DFT results

monoclinic ordered SnPtS3.5Te0.5 (space group Cm, monoclinic)
functional: r2SCAN
volume: 23.3 Å3/atom

trigonal NbSi4C5 (space group P3m1, trigonal)
functional: LDA
volume: 10.9 Å3/atom

AlN
functional: BEEF-vdW
volume: 10.6 Å3/atom
experiment: volume = 10.43 Å³/atom (diffraction)

SrRhZn (space group P-6m2)
functional: HSE06
volume: 23.3 Å3/atom

orthorhombic La3In2 (space group Immm, orthorhombic), -3.6% (010) biaxial strain
functional: PBEsol
volume: 29.2 Å3/atom

triclinic Li2CaMgBrCl5 (space group P1, triclinic)
functional: r2SCAN
volume: 22.4 Å3/atom

tetragonal CuCoP (space group P4/nmm, tetragonal)
functional: LDA
volume: 11.3 Å3/atom

orthorhombic Ca3MgO4 (space group Cmmm, orthorhombic), +1.6% uniaxial strain parallel to [001]
functional: MACE-MPA-0+D3(BJ) (machine-learned potential)
volume: 12.8 Å3/atom

B1 ZrN
functional: PET-OMAD-S (machine-learned potential)
volume: 11.8 Å3/atom
experiment: volume = 11.99 Å³/atom (diffraction)

trigonal ordered KTaSe0.5S1.5 (space group P3m1, trigonal)
functional: r2SCAN
volume: 20.5 Å3/atom

C49 TiSi2
functional: OFR2
volume: 14.1 Å3/atom
experiment: TiSi2 (Fddd): volume = 14.14 Å³/atom (diffraction)

monoclinic C2HgN2S2 (space group C2/m, monoclinic), at p = 0.5 GPa
functional: optPBE-vdW
volume: 20.0 Å3/atom
experiment: C2HgN2S2 (C2/m) at ambient pressure: volume = 20.12 Å³/atom (diffraction)

orthorhombic PdTe2 (space group Pnnm, orthorhombic)
functional: r2SCAN
volume: 25.9 Å3/atom
experiment: PdTe2 (P-3m1): volume = 23.90 Å³/atom (113 K, diffraction)

cubic NbCo4Al (space group F-43m, cubic), -1.5% uniaxial strain parallel to [001]
functional: PBEsol
volume: 11.7 Å3/atom

rhombohedral Ga3Al2N4P (space group R3m, rhombohedral), -1% (10-10) biaxial strain
functional: PET-OMAD-S (machine-learned potential)
volume: 12.3 Å3/atom

orthorhombic Zr2TiNb6 (space group Fmmm, orthorhombic), at p = 3 GPa
functional: HSE06
volume: 18.6 Å3/atom